DFT results

compound  space group  functional  remark  result  measured
Au₃Si  I4/mcm  DFT (r2SCAN)  doubtful: it includes the strain energy of another functional's geometry  ΔHf 0.19 eV per atom  -
Rb2ZnCl4  I4/mmm  DFT (r2SCAN)  -  V/N 28.4 Å³ per atom  Rb2ZnCl4 (Pnma): volume = 30.21 Å³/atom (diffraction)
ZrAuAl  P63/mmc  HSEsol  -  V/N 18.0 Å³ per atom  -
HfZr₅N₆  P6̄m2  DFT (r2SCAN)  -  V/N 12.0 Å³ per atom  -